| crystal | symmetry | system | measured | functional | remark | theoretical band gap [eV] |
|---|---|---|---|---|---|---|
| GaAlSbBi | P3m1 | -1.5% biaxial strain in the (0001) plane | - | r2SCAN+D3(BJ) | - | 0.00 |
| orthorhombic Pd₂CoMn | Pmmm, no. 47 | in the MnCoNi₂ lattice | - | DFT-PBEsol | - | 0.00 |
| trigonal Ga₃InSe₂S₂ | P3m1, no. 156 | - | - | LDA+SOC | - | 0.71 |
| hexagonal Ga₂TeSe | P-6m2, no. 187 | 4 GPa | GaTe0.5Se0.5 (alloy, monoclinic, C2/m): band gap = 1.8 eV (nanostructure, photoluminescence) | GW (G₀W₀@PBE) | doubtful: the step to a band edge, which was taken from another method's bands, may not hold here | 0.59 |
| trigonal Zn₂HgMgO₄ | P3m1, no. 156 | shear strain of +4.5% between the [0001] and [1-100] directions | - | r2SCAN0 | - | 1.91 |
| monoclinic Ga₂AlInSe₆ | Cm, no. 8 | - | - | DFT (LDA) | - | 0.71 |
| Ga3Al3Sb3Bi2As | Cm | at 6 GPa | - | DFT-HSE06 | - | 1.10 |
| ZrS₂ (zirconium(IV) sulfide) | - | ultrathin sheet, +4% uniaxial strain along the shortest lattice vector, other dimensions fixed | - | DFT-HSE06 | - | 2.19 |
| half-Heusler titanium cobalt antimonide | F-43m, no. 216 | -1.2% equibiaxial strain in (111) | - | WC | - | 1.02 |
| rutile stannic oxide | P4₂/mnm, no. 136 | shear strain of +2.4% between the [100] and [001] directions | unstrained SnO2 (P42/mnm): band gap = 3.47 eV (298 K) | WC | - | 0.87 |
| trigonal LuAlO₃ | P3m1, no. 156 | - | - | DFT-PBEsol | doubtful | 3.03 |
| rhombohedral GaCuLi₂As₂ | R3m, no. 160 | 10 GPa | - | vdW-DF-cx | - | 0.00 |